Simulation summary

We ran rVV10 on CH4N2Se (space group Pmc21) (+1.8% shear strain between [100] and [001]) and found that its theoretical minimum direct band gap is 2.602 eV. When Mg2SnGeP4 (space group I-4, No. 82) is calculated with QSGW, the theoretical minimum direct band gap is 2.458 eV. We ran HSE06 on Ag2CuInS4 (space group I-42m, No. 121) (biaxial ε_∥ = +1.6%, (001) plane) (remark: doubtful: the average over energy may be far from the value at the Fermi level itself, and can even change the other way) and found that its DOS near E_F (about ±0.2 eV) is 0.601 states/eV per atom. We ran PBEsol on MoPtB2 (space group Pnma, No. 62) and found that its formation enthalpy is -0.31 eV per atom. We ran r2SCAN on Mo7Co (space group R-3m, No. 166) (remark: not the ground state) and found that its mass density is 9.995 g/cm3, its mean nearest-neighbour distance is 2.672 Å, its lattice parameter a is 4.415 Å, its length of lattice vector c is 21.57 Å and its ⟨d_NN⟩ (Mo site, 8-fold coordination) is 2.701 Å. We ran HSE06 on Fe6Co2PdNi (space group P4mm, No. 99) and found that its formation enthalpy is -0.28 eV per atom. We ran rVV10 on SrPbGe2O6 (space group Fm-3m, No. 225) (+0.75% [111] uniaxial strain) and found that its strain energy is 0.565 meV/atom and its longitudinal stress in uniaxial tension (+) or compression (−) is 2.237 GPa. When LaLu2TaO7 (space group Cmcm, No. 63) (biaxial ε_∥ = +1.5%, (001) plane) is calculated with r2SCAN0, the photon energy at which the absorption coefficient reaches 10 μm⁻¹ is 6.866 eV, the 589 nm reflectivity is 10.56 %, the RI at 589 nm is 1.963, the Im(ñ) at 589 nm is 0.000, the RI at 193 nm is 2.441 and the Im(ñ) at 193 nm is 0.006. We ran LDA on Ag2Cr3TaS8 (space group R-3m, No. 166) (magnetic ordering: UUD) and found that its highest spin moment of any atom is 2.490 Bohr magnetons and its magnetic energy difference ΔE vs. the FM-start calculation is 21.36 meV per Cr atom. We ran r2SCAN+rVV10 on La2FeGaC (space group P4/mmm) and found that its net spin moment is 0.24 μB per atom. In experiments on Sb2S3 (orthorhombic stibnite, Pnma), the band gap is 1.7 eV (single crystal, optical absorption). When antimony trisulfide (space group P2_1/m, No. 11) is calculated with HSE06+D3(BJ), the theoretical band gap E_g is 1.45 eV. When Ru2Ni (space group Cmcm, No. 63) is calculated with MACE-MPA-0 (machine-learned potential), the V/N is 13.1 Å³ per atom.